First-principles data

orthorhombic ScAlSn (Cmcm) / r2SCAN meta-GGA / formation energy -0.44 eV per atom
Hf2Ta2CN3 (Cmmm) / DFT (PBEsol) / formation energy -1.32 eV per atom
orthorhombic Sr2Al3 (Fdd2) / r²SCAN+D3(BJ)+SOC / formation energy -0.22 eV per atom
orthorhombic platinum silicide (Cmcm) / optB88-vdW / formation energy -0.52 eV per atom [observed: PtSi (Pnma): formation enthalpy -120 kJ/mol (298.15 K)]